First-principles data

layered hexagonal AlN (10-10) (P6₃/mmc), 11.4 Å slab by DFT-PBEsol -> ionization potential 4.7 eV [experimental value: AlN (P63mc): ionisation energy = 9.5 eV (air-exposed epitaxial film, unchanged after sputter and anneal, synchrotron ARUPS)]
GeSi₂N₄ (0 1 0) (P2₁/m), 6.0 Å slab by revTPSS -> ionization potential 6.2 eV
potassium chloride KCl, (1 1 0) surface plane, 13.3 Å slab by DFT (r2SCAN) -> ionization potential 6.1 eV [experimental value: KCl (Fm-3m): ionisation energy = 8.6 eV (slow-electron absorption)]
Zr4N4Cl3I, sheet by DFT-PBEsol (remark: doubtful) -> ionization potential 6.5 eV
InTaS₂Se₂ (0 0 1) (P2₁/c), 6.3 Å slab by DFT (r2SCAN) -> ionization potential 5.9 eV
AgAlO2 (Pna21), (010) surface, 3.4 Å film by DFT (r2SCAN) -> ionization potential 6.3 eV
ordered AlP₀.₆As₀.₄ (11-20) (R3m), 7.9 Å slab by rSCAN -> ionization potential 5.9 eV
α-NaS (10-10) (P-62m), 11.0 Å slab by DFT-PBE -> ionization potential 3.6 eV
gallium nitride GaN, (10-10) surface plane, 8.4 Å slab by DFT-PBE -> ionization potential 5.7 eV [experimental value: GaN (P63mc): ionisation energy = 7.5 eV (p-type; sum of electron affinity and band gap)]
hafnium tin oxide HfSnO₄ (P2₁/m), (0 0 1) surface plane, 13.6 Å slab by DFT-PBE -> ionization potential 6.5 eV
chlorargyrite (AgCl), (0 0 1) surface plane, 16.6 Å slab by DFT-PBEsol -> ionization potential 5.5 eV [experimental value: AgCl (Fm-3m): ionisation energy = 6 eV (photoemission threshold)]
SnPt₂S₃Se₃, neutral S-site vacancy (site 3 of 3) in a sheet, simulation box of 27 atoms by DFT (r2SCAN) (remark: doubtful) -> ionization potential 4.9 eV
scandium nitride ScN, (001) surface slab, film thickness ~9 Å by HSEsol -> ionization potential 4.1 eV
zinc-blende SiGe (F-43m), (110) surface, 7.9 Å film, hydrogen-capped by DFT-PBEsol -> ionization potential 4.6 eV
ordered Sn₀.₅Ge₀.₅Se₂ (P2/m), ultrathin sheet, 1 layer thick by r2SCAN+rVV10 -> ionization potential 6.1 eV
BiSbSeS₂, ultrathin sheet by DFT (r2SCAN) (remark: doubtful) -> ionization potential 6.2 eV
C (1 1 1) (Fd-3m), film thickness: 10.3 Å, termination: H by HSE06@PBE -> ionization potential 4.2 eV
A-La₂O₃ (0001), 6.0 Å slab by DFT-PBE -> ionization potential 5.4 eV
ordered GeSe₀.₂₅S₀.₇₅, ultrathin sheet by DFT-PBE -> ionization potential 4.8 eV
Ca₃BN₃ (1 1 0) (P4/mmm), 5.1 Å slab by optB88-vdW -> ionization potential 2.8 eV
manganese nickel platinum chloride Mn₂NiPtCl₈, ultrathin sheet by DFT-PBEsol (remark: not the ground state) -> ionization potential 5.8 eV
GeBi₂Te₄ (R-3m), ultrathin sheet, 1 layer thick by DFT (r2SCAN) -> ionization potential 5.4 eV
Cs₂SnBr₂I₄ (1 1 0) (Imm2), 13.7 Å slab by HSE06@PBE -> ionization potential 6.4 eV
MgZnO2 (Cm), (010) surface, 6.5 Å film by DFT (LDA) -> ionization potential 5.8 eV